Crystal & Symmetry & System & Method & Theoretical VBM–CBM gap [eV] & experiment \\
\hline
silver gold gallium selenide AgAuGa$_2$Se$_4$ & I$\bar{4}$ & - & r²SCANh & 0.76 & - \\
ErB2C & Pmma & - & HISS & 0.00 & - \\
lead lanthanum aluminum sulfide PbLaAlS$_4$ & P2$_1$/m & using the BaLaAlS$_4$ cell parameters & MS2 & 2.52 & - \\
Sr$_3$NiN$_2$O & P4/mmm & +1.5% (001) biaxial strain, out-of-plane dimension fixed & HSE06 hybrid DFT & 2.57 & - \\
Sr$_2$Au$_2$AsSb & P3m1 & using the Ca$_2$Au$_2$AsSb cell parameters & HSE06 hybrid DFT & 0.00 & - \\
GaAl3P3As & R3m & on the lattice of GaAl3P3Sb & TASK & 2.27 & - \\
SiSn & P6$_3$mc & +3% (0001) biaxial strain, out-of-plane dimension fixed & B3PW91 & 0.76 & - \\
intermetallic Fe$_6$Ga$_2$Al & C2/m & - & HSEsol & 0.00 & - \\
Hg5ZnSTe5 & P3m1 & on the lattice of Cd5ZnSTe5 & HSE06 hybrid DFT & 0.00 & - \\
intermetallic CaPd$_6$Bi & Cmmm & Cmmm-type ordering & r2SCAN meta-GGA & 0.00 & - \\
SnPbSi4CGe5 & R3 & +2.4% biaxial strain in the (0001) plane, other dimensions held & r2SCAN meta-GGA & 0.00 & - \\
Ga$_3$Al$_2$P$_4$As & R3m & under biaxial strain of +1% in the (0001) plane & HSE06 hybrid DFT & 2.02 & - \\
tin cadmium selenide SnCd$_3$Se$_4$ & Fmmm & - & r2SCAN meta-GGA & 0.00 & - \\
1T-PtSe$_2$ & - & uniaxial strain ε = +0.5% along [11$\bar{2}$0] & HSE06+D3(BJ) & 0.00 & PtSe2 (1T, P-3m1): band gap = 0.62 eV (film, bilayer, scanning tunneling spectroscopy) \\
intermetallic RbPbBi & P6$_3$mc & under biaxial strain of +1% in the (11$\bar{2}$0) plane & HSE06 hybrid DFT & 0.43 & - \\
intermetallic Mn$_4$Fe$_3$Pd & Fmmm & - & vdW-DF & 0.00 & - \\
NiAs-type BaO & - & under biaxial strain of -2.4% in the (11$\bar{2}$0) plane & evGW0@r²SCAN & 3.89 & unstrained BaO (Fm-3m): band gap = 3.95 eV \\
In$_6$P$_3$BiSb$_2$ & P3m1 & - & M06-SX & 0.00 & - \\
cobalt silicide Co$_3$Si & P6$_3$/mmc & uniaxial strain ε = +1.5% along [1$\bar{1}$00] & HSE06 hybrid DFT & 0.00 & unstrained Co3Si (phase not stated): band gap = 0 eV (metallic, no gap) \\
La$_4$PTe$_2$Se & P2/m & using the La$_4$PTe$_2$S cell parameters & LAK & 0.00 & - \\
zirconium niobium aluminum carbide Zr$_3$NbAl$_2$C$_2$ & P3m1 & using the Zr$_3$NbIn$_2$C$_2$ cell parameters & GGA-PBEsol & 0.00 & - \\
Bi2RuTiO6 & R-3m & at 1.5 GPa & HSEsol & 0.63 & - \\
AuCuSb$_2$O$_2$Se$_2$ & P$\bar{4}$m2 & - & HSE06 hybrid DFT & 0.54 & - \\
potassium sodium yttrium chloride KNa$_2$YCl$_6$ & R3 & under biaxial strain of +3% in the (0001) plane & DFT-LDA & 5.04 & - \\
Ba2CdSeO6 & Fm-3m & - & vdW-DF3-opt2 & 0.00 & - \\
C$_{10}$H$_7$As$_3$ & P$\bar{1}$ & - & HSE06+D3 & 2.20 & - \\
mercury cadmium zinc telluride HgCd$_3$Zn$_4$Te$_8$ & R3m & under +2.4% shear between [0001] and [1$\bar{1}$00] & HSE06 hybrid DFT & 1.34 & - \\
intermetallic IrMn$_8$ & I4/mmm & using the IrNi$_8$ cell parameters & HSEsol & 0.00 & - \\
CdTiSi$_2$O$_7$ & C2 & - & GW (G₀W₀@HSE06) & 5.70 & - \\
Hg$_4$Se$_3$S & Cc & - & HSE06+D3(BJ) & 1.93 & - \\
InAl$_6$As$_3$Sb$_4$ & R3m & - & GGA-PBEsol & 0.00 & - \\
Mg2ZnHgTe4 & Pmm2 & - & HSE06 hybrid DFT & 1.80 & - \\